Formula & Symmetry & Method & Result & experiment \\
\hline
tetragonal In₅CuSe₄S₄ & P-42m, No. 111 & DFT-r2SCAN & net magnetic moment μ 0.0 μB/atom & - \\
cubic Ga₄SiS₄ & Pa-3, No. 205 & DFT-r2SCAN & bulk modulus 46 GPa & - \\
(0001)-oriented rhombohedral MnZnPb₂O₆ surface & R3, No. 146 & DFT-r2SCAN & γ_surf 0.1 J/m2 & - \\
monoclinic ZnSb₂F₈ & C2/m, No. 12 & r2SCAN+rVV10 & average volume per atom 14 A^3/atom & - \\
LiNd4Se5 & I4/m & DFT-r2SCAN & theoretical density 6.27 g/cm³; energy relative to the most stable decomposition products 1 meV atom⁻¹; density of states at the Fermi level 0.33 per eV per atom & - \\
monoclinic GaCdAgSe₃ & Cm, No. 8 & r2SCAN+rVV10 & average volume per atom 26 A^3/atom & - \\
Mo4O11 & Pnma & DFT-HSE06 & heat of formation -1.9 eV per atom & Mo4O11 (mP60, P21/c): formation enthalpy = -2834 kJ/mol (single crystal, 298.15 K, derived from peritectic phase equilibrium) \\
hexagonal SnKAs & P6₃mc, No. 186 & r2SCAN+rVV10 & average volume per atom 31 A^3/atom & volume = 31.13 Å³/atom (diffraction) \\